Calculated properties

O3 Sb1 Tl1 in R3̄ was studied in rev-vdW-DF2, where its volume equals 18 Å³/atom. Experiment gives O3 Sb1 Tl1 (P6322) a volume of 17.40 Å³/atom (diffraction).